LDA gives zinc-blende GaAs in F-43m (-3% biaxial strain in the (001) plane) an average volume per atom of 21 Å³ per atom. As measured, unstrained GaAs (F-43m) has a volume of 22.59 Å³/atom (diffraction).

PBEsol predicts that CsCl-type RuSi in Pm3̄m has a cell parameter a of 2.911 Å, a density of 8.696 g cm⁻³ and a mean NN distance of 2.521 Å. Measurements on it find a = 2.909 Å (CsCl type) and a density of 8.5 g/cm³ (β, B2).

LAK gives Li7TaSe6 in R3 (remark: doubtful: it includes the strain energy of another functional's geometry) an enthalpy of formation of -1.2 eV per atom.

WC predicts that AlN₅Sc₃Y in R3m (remark: doubtful: so small a gap may close between the k-points) has a computed electronic band gap of 0.0 eV.

r2SCAN gives AgNaSe in P4/nmm an elastic modulus C11 of 62.22 GPa, an elastic modulus C12 of 25.29 GPa, an elastic modulus C13 of 31.94 GPa, an elastic modulus C33 of 60.74 GPa and an elastic modulus C44 of -37.90 GPa.

HSE06@PBE predicts that ordered Ga₀.₆₂₅Al₀.₃₇₅N in Cm (+2.4% isotropic strain within the (001) plane) has a computed direct gap E_g,dir of 3.425 eV.

AM05 predicts that antifluorite Mg2Sn in Fm-3m has a K_0 of 43 GPa. When it is measured, the bulk modulus is 41.3 GPa (single crystal, from measured single-crystal elastic constants).

MACE-MPA-0 (machine-learned potential) predicts that Ga3NAs2 in P3m1 has an average volume per atom of 20 Å³ per atom.

PBEsol predicts that PbSeSnTe in P4/mmm (uniaxially strained by -1.5% along [001]) has an E(ε) − E(0) of 2.996 meV atom⁻¹ and a uniaxial tensile stress (negative in compression) of -2.180 GPa.

PET-OMat-S (machine-learned potential) gives TmFe2In in Fm-3m a K_0 of 54 GPa.

PBE gives NiSi in Fm3̄m (remark: doubtful: it includes the strain energy of another functional's geometry) an enthalpy of formation of 0.0 eV per atom. When NiSi (Pnma) is measured, the formation enthalpy is -85.9 kJ/mol, or -0.445 eV/atom.

HSE06@PBE gives AlNbO₄ in Cmmm (uniaxially strained by +3% along [001]) a computed electronic band gap of 3.6 eV.

MACE-MPA-0 (machine-learned potential) gives C₃Hf₄N₃Zr₂ in Cm (-2.4% isotropic strain within the (010) plane) an E(ε) − E(0) of 25.76 meV atom⁻¹ and an average in-plane stress (σ_xx + σ_yy)/2 (tensile > 0) of -14.56 GPa.

PBEsol predicts that AlCu₄Ga₃O₈ in P3̄m1 has an enthalpy of formation of -1.6 eV per atom.

PBE gives Bi₃GeSbTe₇ in P3m1 (at 2 GPa) a computed electronic band gap of 0.3 eV.

r2SCAN gives A15 IrMo₃ ((110) plane strained biaxially by +1.5%, remaining dimensions unchanged) a density of states N(E) averaged over approximately E_F ± 0.2 eV of 1.183 states/eV per atom, an E(ε) − E(0) of 13.40 meV atom⁻¹ and an average in-plane stress (σ_xx + σ_yy)/2 (tensile > 0) of 9.319 GPa.